Computed values

PET-MAD-S 1.6 (machine-learned potential) gives Ga substituting for Si (site 1 of 4) in SnSi4C5 (P3m1) (1 in 16) a substitution energy of 1.59 eV.

PBE+U predicts that ordered Zr0.5Ti0.5O2(100) surface (#31) (7.9 Å film) has an ionisation energy of 7.08 eV.

GGA-PBEsol predicts that neutral Li_i in SnGeSi10 (#1) (24-atom cell, from the pure elements) (remark: doubtful: it includes the strain energy of another functional's geometry) has an E_form of -0.04 eV.

PBE+D3(BJ) gives wurtzite aluminium antimonide(11-20) surface (4.4 Å film) (remark: doubtful: it includes the strain energy of another functional's geometry) a surface energy σ of 0.62 J/m².

r²SCAN gives Li4CuAg3S4 (#121) a compression modulus of 60 GPa.

LDA predicts that Cs4Sb3AsP2 (#8) has an electron effective mass of 0.61 m₀.

GGA-PBEsol predicts that cuprite red copper oxide(111) surface (9.8 Å film) has an ionisation energy of 4.89 eV. Experimentally, it has an ionisation energy of 5.78 eV ((111) face, 90 K, 6 eV laser photoemission).

HSE06@PBE predicts that dilithium carbonate (#12) has a theoretical band gap E_g of 6.57 eV. As measured, Li2CO3 (C2/c) has an optical gap of 7.5 eV (roughly, between 7.1 and 7.6 eV by the onset's assumed shape, at 295 K, by reflection electron energy loss spectroscopy).

GGA-PBE predicts that CsAuICl2 (#69) has a cell volume per atom of 37.8 Å^3/atom.

WC predicts that neutral V_F in calcium difluoride (#225) (24-atom cell, F-rich) (remark: doubtful) has an E_form of 7.39 eV.

LDA predicts that an atomically thin sheet of ordered In0.5Ga0.5Se (#8) (2 layers) (remark: doubtful) has an ionisation energy of 5.36 eV.

HSE06@PBE predicts that SrSnMoO6(11-20) surface (#149) (10.7 Å film) has a theoretical band gap E_g of 3.49 eV.

GGA-PBE gives neutral V_W in ordered Mo0.5W0.5O3 (#99) (32-atom cell) a net magnetic moment of the simulation cell (spin only) of 0.005 Bohr magnetons and a largest local spin magnetic moment μ_spin of 0.002 Bohr magnetons.

r²SCAN predicts that Mn3Fe4(0001) surface (#166) (5.6 Å film) has an electronic DOS in a window of about ±0.2 eV centered on the Fermi energy of 0.767 states/eV per atom, a spin polarization ratio near the Fermi energy of -35.51 % and a largest local spin magnetic moment μ_spin of 3.288 Bohr magnetons.

r²SCAN predicts that a neutral N vacancy in rock-salt TiN (Fm-3m) (32-atom cell) has an electronic DOS in a window of about ±0.4 eV centered on the Fermi energy of 0.423 states/eV per atom.

PBE0 gives HfSeS (Cm) (remark: doubtful: the step to a band edge, which was taken from another method's bands, may not hold here) a theoretical largest E_g near the Fermi energy of 1.961 eV and a theoretical E_LUMO − E_HOMO of 1.961 eV.

GGA-PBE predicts that LiY3S3TeSe (P-6) has an enthalpy of formation of -1.47 eV per atom.

HSE06@PBE gives ordered Mg0.5Zn0.5O(100) surface (#31) (8.2 Å film) a theoretical band gap E_g of 3.93 eV. In the lab, Mg0.5Zn0.5O (alloy, P63mc) shows a band gap of 4.5 eV (film).

mBJ gives C substituting for N (site 7 of 8) in GeSi5N8 (Pm) (1 in 16) a net magnetic moment of the simulation cell (spin only) of 1 Bohr magnetons and a largest local spin magnetic moment μ_spin of 0.411 Bohr magnetons.

optB86b-vdW gives a (001) slab of Zr2Ag (about 12 Å thick) an electronic DOS in a window of about ±0.2 eV centered on the Fermi energy of 1.357 states/eV per atom.

GGA-PBEsol predicts that neutral V_N (next to 1 Ge and 3 Si) in ordered Ge1.5Si1.5N4 (#166) (28-atom cell) has an average outward displacement of the defect's nearest neighbors of 0.013 Å and a largest atomic shift in the host crystal of 0.136 Å.

PBE+U predicts that Be3ZnS2Se2(11-20) surface (#160) (5.4 Å film) (remark: doubtful: it includes the strain energy of another functional's geometry) has a surface energy σ of 0.38 J/m².

GGA-PBEsol predicts that C_N (site 2 of 4) in ordered In0.75Ga0.25N (#156) (1 in 16) has a substitution energy of 3.19 eV.

MACE-MPA-0 (machine-learned potential) gives NiAgIn4 (#97) (remark: without LO-TO splitting) a highest optical phonon frequency at Γ of 166 cm⁻¹.